DFT results

DFT (LDA) run on rhombohedral Al2TeSe (R3m) finished: E_f = -0.51 eV/atom
mBJ run on Cd2Mg6S5Se3 (P3m1), +1.5% biaxial strain in the (0001) plane finished: electron band mass = 0.37 m_e
GLLB-SC run on LiGeTaO5 (C2/c), +2.4% uniaxial strain along [010] (remark: doubtful) finished: mh* (harmonic average over directions) = 4.157 m_e
DFT (LDA) run on orthorhombic hafnium(IV) oxide (Pca2_1) finished: E_f = -4.02 eV/atom [measured: HfO2 (phase not stated): formation enthalpy -1140 kJ/mol (298 K)]
optB86b-vdW+U run on rhombohedral SnHgS2 (R3m) (remark: doubtful) finished: mh* (harmonic average over directions) = 0.710 m_e
SCAN run on rock-salt lanthanum monosulphide finished: volume per atom = 25.5 A^3/atom [measured: volume 24.24 Å³/atom (diffraction)]
SevenNet-l3i5 (machine-learned potential) run on cubic Hf3GeO8 (P-43m), +2% (111) biaxial strain, out-of-plane dimension fixed finished: strain energy per atom = 13.18 meV per atom, average in-plane stress (σxx + σyy)/2 (tensile > 0) = 9.239 GPa
DFT (r2SCAN) run on monoclinic Sn3Ge4SeTe6 (Cm) finished: calculated bandgap energy = 0.45 eV
DFT (PBE) run on CuAlI4, sheet finished: electron band mass = 0.63 m_e
PW91+U run on GdLuBr6, sheet finished: largest atomic spin magnetic moment = 7.015 μ_B
MACE-MPA-0 (machine-learned potential) run on Sc3Al2BN6 (C2/m) finished: volume per atom = 10.8 A^3/atom
PBEsol+D3 run on CuAu-ordered GaAlAs2 (P-4m2), -0.5% biaxial strain in the (001) plane finished: mh* (harmonic average over directions) = 0.130 m_e
hybrid DFT (HSE06) run on orthorhombic Al2Ga2SbAs3 (Amm2), +0.75% [010] uniaxial strain finished: calculated direct band gap = 1.157 eV
DFT (PBEsol) run on tetragonal TiSnPb2O6 (P4/mmm) (remark: without LO-TO splitting) finished: highest optical phonon frequency at Γ = 745 1/cm
DFT (PBEsol) run on monoclinic TiY2SiO7 (Cm) finished: E_f = -3.38 eV/atom
PBE+D4 run on trigonal AuSbCl2I2 (P3m1), external pressure of 3 GPa finished: volume per atom = 27.2 A^3/atom
DFT (PBE) run on orthorhombic In3Ni3Sb2 (Pmm2), lattice parameters set to Ag3In3Sb2 values finished: density of states N(E) averaged over approximately EF ± 0.2 eV = 0.822 states/eV per atom
DFT (PBEsol) run on LaYAl2O6 (P-3m1) finished: electron band mass = 0.41 m_e
DFT (r2SCAN) run on orthorhombic KCsCl2 (Cmcm) finished: electron band mass = 0.46 m_e
DFT (PBE) run on tetragonal Ni6FeMn (P4/mmm), +0.8% [001] uniaxial strain finished: avg. transverse strain εT = -0.279 %
PBE+D3(BJ) run on rhombohedral zinc germanium dinitride (R3m) finished: elastic modulus C44 = 68.44 GPa
DFT (PBE) run on tetragonal SnCdSeTe (P4/mmm) finished: density of states N(E) averaged over approximately EF ± 0.2 eV = 0.229 states/eV per atom, mean magnitude of the group velocity on the Fermi surface = 6.540 10⁵ m/s
DFT (PBE) run on Sc5GaN6 (C2/m), on the lattice of Sc5InN6 finished: calculated bandgap energy = 0.35 eV
GW (G0W0@LDA) run on 2H-molybdenum(IV) telluride, +2% (0001) biaxial strain, out-of-plane dimension fixed finished: calculated direct band gap = 1.221 eV [measured: unstrained MoTe2 (P63/mmc): smallest direct gap 1.06 eV (spectroscopic ellipsometry)]